Simulation summary

Compound; Space group; Case; Theory; Result; expt.
Cu₂MgS₂Se₂Si; #5; -; r2SCAN; "lattice parameter a 11.83 Å; lattice parameter b 5.531 Å; cell length c 5.544 Å"; -
MnGa4; R-3m; Cu substituting for Mn, 1 in 6; PBEsol; "lattice parameter a 7.823 Å; cell length c 4.790 Å; mean distance between the dopant and its 8 nearest neighbours 2.414 Å; ΔV/V (per-atom volumes) 0.821 %"; -
Cu₃La₃Sb₄; #220; germanium on the antimony site (Ge_Sb), 12.5% Ge; r2SCAN; "lattice parameter a 9.855 Å; mean distance between the dopant and its 3 nearest neighbours 2.587 Å; ΔV/V (per-atom volumes) -1.042 %"; -
BaTiO₃ (barium titanium oxide); #20; arsenic on the oxygen site (As_O) (site 5 of 5), 1 in 18; r2SCAN; "lattice parameter a 5.780 Å; lattice parameter b 10.30 Å; cell length c 14.50 Å; mean distance between the dopant and its 2 nearest neighbours 2.483 Å; ΔV/V (per-atom volumes) 7.968 %"; -
Ag₃HfNaS₄; #215; mercury on the sodium site (Hg_Na), 1 in 4; r2SCAN; "lattice parameter a 6.112 Å; mean distance between the dopant and its 4 nearest neighbours 2.902 Å; ΔV/V (per-atom volumes) 0.254 %"; -
RbScTe₂; #160; -; r2SCAN; "lattice parameter a 4.323 Å; cell length c 25.59 Å"; -
Sr2Au4ZnAl3; P-4m2; Ag substituting for Au (site 2 of 3), 12.5% Ag; r2SCAN; "lattice parameter a 4.523 Å; cell length c 10.43 Å; mean distance between the dopant and its 4 nearest neighbours 2.655 Å; ΔV/V (per-atom volumes) 0.203 %"; -
stannite copper zinc tin sulphide; -; calcium on the zinc site (Ca_Zn), 1 in 4; r2SCAN; "lattice parameter a 5.494 Å; cell length c 10.82 Å; mean distance between the dopant and its 4 nearest neighbours 2.640 Å; ΔV/V (per-atom volumes) 3.100 %"; -
Ca4Y3ScTe8; R-3m; Ta substituting for Y, 1 in 6; r2SCAN; "lattice parameter a 8.648 Å; cell length c 21.91 Å; mean distance between the dopant and its 6 nearest neighbours 3.009 Å; ΔV/V (per-atom volumes) -1.702 %"; -
AuGa₃Pd₄Sr₂; #115; zinc on the gallium site (Zn_Ga) (5-fold site), 6.67% Zn; r2SCAN; "lattice parameter a 4.361 Å; cell length c 10.63 Å; mean distance between the dopant and its 5 nearest neighbours 2.562 Å; ΔV/V (per-atom volumes) -0.164 %"; -
CuFSSr; #129; bromine on the fluorine site (Br_F), 1 in 8; r2SCAN; "lattice parameter a 4.002 Å; cell length c 8.798 Å; mean distance between the dopant and its 4 nearest neighbours 2.779 Å; ΔV/V (per-atom volumes) 5.064 %"; -
chalcopyrite silver indium disulfide; #122; silicon on the silver site (Si_Ag), 1 in 10; r2SCAN; "lattice parameter a 5.921 Å; cell length c 11.21 Å; mean distance between the dopant and its 4 nearest neighbours 2.469 Å; ΔV/V (per-atom volumes) -0.285 %"; -
clinopyroxene magnesium metagermanate; -; molybdenum on the magnesium site (Mo_Mg) (site 2 of 2), 8.33% Mo; r2SCAN; "lattice parameter a 9.624 Å; lattice parameter b 8.957 Å; cell length c 5.206 Å; mean distance between the dopant and its 6 nearest neighbours 2.134 Å; ΔV/V (per-atom volumes) 1.312 %"; -
Ti3Ir2In3; P-62m; Sc substituting for Ti, 1 in 9; r2SCAN; "lattice parameter a 7.356 Å; cell length c 3.050 Å; mean distance between the dopant and its 12 nearest neighbours 2.948 Å; ΔV/V (per-atom volumes) 1.252 %"; -
Sr2PdZn3Ga4; C222; Pb substituting for Ga (site 2 of 3), 1 in 12; PBEsol; "lattice parameter a 6.207 Å; lattice parameter b 6.212 Å; cell length c 10.45 Å; mean distance between the dopant and its 4 nearest neighbours 2.772 Å; ΔV/V (per-atom volumes) 2.075 %"; -
CaCrF₅; #15; bromine on the fluorine site (Br_F) (site 2 of 3), 1 in 20; r2SCAN; "lattice parameter a 8.893 Å; lattice parameter b 6.590 Å; cell length c 7.570 Å; mean separation between the doped site and its nearest neighbour (NN) 2.417 Å; ΔV/V (per-atom volumes) 1.296 %"; -
Cd3HgSe4; Pm; Ga substituting for Cd (site 1 of 3), 1 in 12; r2SCAN; "lattice parameter a 7.021 Å; lattice parameter b 4.374 Å; cell length c 7.536 Å; mean distance between the dopant and its 4 nearest neighbours 2.481 Å; ΔV/V (per-atom volumes) -0.379 %"; -
Ge₅Sc₁₀Ta; #38; far pair; r2SCAN; "lattice parameter a 11.70 Å; lattice parameter b 14.05 Å; cell length c 7.928 Å; shortest Ta–Ta distance 5.852 Å"; -
PdIn2; I4/mcm; -; r2SCAN; "lattice parameter a 6.565 Å; cell length c 5.715 Å; mass per unit volume 9.062 g/cm³; average distance from each atom to its closest neighbor 2.831 Å; minimum interatomic distance 2.831 Å"; -
chalcopyrite zinc germanium diarsenide; -; -; PBEsol; "lattice parameter a 5.661 Å; cell length c 11.20 Å; mass per unit volume 5.327 g/cm³; average distance from each atom to its closest neighbor 2.440 Å; average distance from As to its 4 nearest neighbors 2.442 Å"; a = 5.671, c = 11.153 Å (experimental value quoted from earlier work), density = 5.26 g/cm³ (298 K, pycnometry)
ordered Sr₀.₅Ca₀.₅Ga₂O₄; #44; -; HSE06; "lattice parameter a 8.090 Å; lattice parameter b 9.137 Å; cell length c 5.162 Å"; -
Ti5IrGa2; I4/mmm; -; r2SCAN; "lattice parameter a 4.539 Å; cell length c 12.02 Å"; -
AgAlGeSe₄; #82; -; r2SCAN; "lattice parameter a 5.852 Å; cell length c 10.40 Å"; -
CaCu₄Rh; #216; silver on the copper site (Ag_Cu), 1 in 16; r2SCAN; "lattice parameter a 7.015 Å; mean distance between the dopant and its 6 nearest neighbours 2.568 Å; ΔV/V (per-atom volumes) 2.192 %"; -
wurtzite-derived beryllium silicon nitride; -; vanadium on the silicon site, 1 in 8; HSE06; "lattice parameter a 5.012 Å; lattice parameter b 5.753 Å; cell length c 4.671 Å; mean distance between the dopant and its 4 nearest neighbours 1.853 Å; ΔV/V (per-atom volumes) 1.639 %"; -
HgO; P3221; Be substituting for Hg, 8.33% Be; r²SCAN+rVV10; "lattice parameter a 3.479 Å; cell length c 8.622 Å; mean distance between the dopant and its 2 nearest neighbours 1.620 Å; ΔV/V (per-atom volumes) -3.660 %"; -
scheelite-type yttrium vanadate; #88; antimony on the vanadium site (Sb_V), 1 in 4; r2SCAN; "lattice parameter a 5.091 Å; cell length c 11.16 Å; mean distance between the dopant and its 4 nearest neighbours 1.883 Å; ΔV/V (per-atom volumes) 1.911 %"; -
Au₂Ba₆IrPt; #146; mercury on the gold site (Hg_Au) (site 2 of 2), 25% Hg; r2SCAN; "lattice parameter a 8.088 Å; cell length c 21.79 Å; mean distance between the dopant and its 6 nearest neighbours 3.495 Å; ΔV/V (per-atom volumes) 1.188 %"; -
O₆UV₂; #162; niobium on the vanadium site (Nb_V), 16.7% Nb; PBEsol; "lattice parameter a 4.972 Å; cell length c 4.849 Å; mean distance between the dopant and its 6 nearest neighbours 1.989 Å; ΔV/V (per-atom volumes) 2.695 %"; -
ordered In₀.₇₅Ga₀.₂₅P₀.₇₅As₀.₂₅; #38; mercury on the gallium site (Hg_Ga), 1 in 4; r2SCAN; "lattice parameter a 4.125 Å; lattice parameter b 8.309 Å; cell length c 11.80 Å; mean distance between the dopant and its 4 nearest neighbours 2.605 Å; ΔV/V (per-atom volumes) 1.209 %"; -
Pd3Pt2NiGe3; Pm; Si substituting for Pt (4-fold site), 1 in 8; r2SCAN; "lattice parameter a 6.355 Å; lattice parameter b 3.620 Å; cell length c 6.734 Å; ΔV/V (per-atom volumes) 0.821 %"; -
Al2S3; C2/m; -; HSE06; "lattice parameter a 15.33 Å; lattice parameter b 3.603 Å; cell length c 6.970 Å; mass per unit volume 2.658 g/cm³; average distance from each atom to its closest neighbor 2.275 Å; lattice angle β of the conventional cell 103.0 degrees"; Al2S3 (wurtzite): density = 2550 kg/m³